DFT results

HSEsol run on Nd8Ag7NaCs16Br48 (Fm-3m) finished: atomic volume = 36 Å³/atom
DFT-HSE06 run on calcium metagermanate perovskite (Pnma) finished: atomic volume = 10 Å³/atom; vs experiment: volume = 10.32 Å³/atom (diffraction)
DFT-r2SCAN run on MoScO4 (Pbcn) finished: atomic volume = 11 Å³/atom
r2SCAN+rVV10 run on AlCu2S3 (Cc) finished: atomic volume = 18 Å³/atom